Formula & Space group & Case & Functional & Remark & Result & experiment \\
\hline
Au3Cu5Sn8 & Pm, monoclinic & under uniaxial strain of +2% in the [001] direction & PET-OMat-S (machine-learned potential) & - & volume 21 Å³ per atom & - \\
TaVS5 & Pm & at 1.5 GPa & PBEsol & - & longest distance from S to its first shell of neighbours 2.375 Å; change in volume -2.728 % & - \\
WRuIrCo & Pmmm & +1.5% uniaxial strain along [100] & optB88-vdW & - & lowest optical phonon at the zone centre (negative if imaginary) 85.59 cm⁻¹ & - \\
anatase-type SnO2 & - & - & PET-OMAD-S+D3(BJ) (machine-learned potential) & - & lowest optical phonon at the zone centre (negative if imaginary) 143.8 cm⁻¹ & - \\
PtNi3Si4 & Pm, monoclinic & -0.5% (001) biaxial strain & PBEsol & - & lattice constant a 5.192 Å; lattice constant b 3.389 Å; lattice constant c 5.698 Å; density 8.008 g/cm³; mean distance to the nearest neighbour 2.296 Å; shortest distance from Pt to its first shell of neighbours 2.363 Å & - \\
AgVSe2 & R-3m, rhombohedral & - & PET-OMat-S (machine-learned potential) & not the ground state & formation energy -0.3 eV per atom & - \\
BaSr2Hf3O9 & P4/mmm & - & PBEsol & - & volume 14 Å³ per atom & - \\
AsSbSe2Te & P2/m, monoclinic & - & r2SCAN+D3(BJ) & - & shear modulus (Hill average) 21.43 GPa; Young's modulus (Hill average) 53.04 GPa; Poisson's ratio (Hill average) 0.237 & - \\
ScTaCl8 & P2 & - & LDA & - & formation energy -1.8 eV per atom & - \\
TlGaPAs & Pmm2, orthorhombic & under uniaxial strain of +1% in the [001] direction & PBEsol & - & longest distance from Ga to its first shell of neighbours 2.469 Å; mean transverse strain -0.335 % & - \\
FeNiB2 & P21/m & -0.8% uniaxial strain along [001] & PBEsol & - & volume 8 Å³ per atom & - \\
Al2PAs & Cm, monoclinic & uniaxial strain ∥ [100]: +1%, transverse dimensions constant & rev-vdW-DF2 & - & calculated smallest direct gap 1.678 eV & - \\
Pb2ZrTiO6 & R3m, rhombohedral & - & HSE06 & - & calculated smallest direct gap 4.274 eV & - \\
SnSiO4 & Cmmm, orthorhombic & -3% (100) biaxial strain & PBE & - & lowest optical phonon at the zone centre (negative if imaginary) 152.2 cm⁻¹ & - \\
Mn3InC & Pm-3m, cubic & FM spin arrangement & r2SCAN & doubtful: it includes the strain energy of another functional's geometry & formation energy 0.0 eV per atom & - \\
Sc2GaAlN4 & P3m1, trigonal & - & MACE-MPA-0 (machine-learned potential) & - & bulk modulus 153 GPa & - \\
Sr2CP2Cl2 & C2/m & -1% biaxial strain in the (001) plane & PET-OMat-S+D3(BJ) (machine-learned potential) & - & volume 26 Å³ per atom & - \\
GeSi3O8 & P312, trigonal & - & PBEsol & - & density 2.414 g/cm³; mean distance to the nearest neighbour 1.631 Å; lattice constant a 5.084 Å; lattice constant c 17.51 Å & - \\
defect chalcopyrite ZnIn2Te4 & - & -0.5% (001) biaxial strain & LDA & - & lattice constant a 6.010 Å; lattice constant c 12.24 Å; density 6.053 g/cm³; mean distance to the nearest neighbour 2.668 Å; shortest distance from Zn to its first shell of neighbours 2.620 Å; longest distance from Zn to its first shell of neighbours 2.620 Å & unstrained ZnIn2Te4 (defect chalcopyrite, I-4): a = 6.122, c = 12.24 Å (298 K), density = 5.83 g/cm³ \\
ScSn2 & Fd-3m, cubic & - & PBEsol & without LO-TO splitting & highest zone-center phonon 215 cm⁻¹ & - \\
Pb3CGe2 & I-4m2, tetragonal & - & PET-OMat-S (machine-learned potential) & - & formation energy 0.8 eV per atom & - \\
SiGe & Imm2 & - & PBEsol & - & volume 21 Å³ per atom & - \\
HfNbN2 & C2/m, monoclinic & R-3m-ordered & PET-OMAD-S (machine-learned potential) & - & energy relative to the Cm order 2.582 meV/atom & - \\
Pd3In & Pm-3m & - & revPBE & - & formation energy -0.4 eV per atom & Pd3In (I4/mmm): formation enthalpy = -212.6 kJ/mol (powder, 320 K, liquid-tin solution calorimetry) \\
zinc-blende InP & F-43m & +2.4% biaxial strain in the (110) plane, other dimensions held & vdW-DF-cx & - & energy relative to the unstrained cell 13.29 meV/atom; mean in-plane stress, positive in tension 3.216 GPa & - \\
TlY2CuS4 & Cmcm, orthorhombic & - & PBEsol & - & density 5.407 g/cm³; mean distance to the nearest neighbour 2.552 Å; lattice constant a 3.894 Å; lattice constant b 13.39 Å; lattice constant c 13.53 Å; mean distance from the Tl site to its 6 nearest neighbours 3.160 Å & - \\
AgAl & R-3m, rhombohedral & - & PBE & - & density of states within about 0.2 eV of the Fermi level 0.293 states/eV per atom; Drude plasma energy (mean over directions) 7.414 eV; Drude plasma energy (in the basal plane) 7.543 eV; Drude plasma energy (along c) 7.151 eV; resistivity times mean free path, ρλ (mean over directions) 10.40 10⁻¹⁶ Ω m²; resistivity times mean free path, ρλ (in the basal plane) 10.19 10⁻¹⁶ Ω m² & - \\
rocksalt InN & Fm-3m, cubic & under uniaxial strain of +1.6% in the [001] direction & PBE & without LO-TO splitting & highest zone-center phonon 270 cm⁻¹ & InN (F-43m): highest zone-centre phonon = 457 cm⁻¹ (film, Raman scattering) \\
MgZnO2 & P3m1, trigonal & +2% (0001) biaxial strain, out-of-plane dimension fixed & PBEsol+D3 & without LO-TO splitting & highest zone-center phonon 525 cm⁻¹ & - \\
Hf2TeSeS2 & - & sheet, in-plane ε_xx = ε_yy = +0.5% & r2SCAN & - & hole mass (harmonic mean over directions) 0.240 m_e; energy relative to the unstrained cell 0.474 meV/atom; mean in-plane stress, positive in tension 0.437 N/m & - \\
GaB7N7P & Imm2 & - & PBE+D3(BJ) & - & calculated band gap 0.0 eV & - \\
NbReB & Fmmm, orthorhombic & - & SevenNet-l3i5 (machine-learned potential) & - & lowest optical phonon at the zone centre (negative if imaginary) 94.54 cm⁻¹ & - \\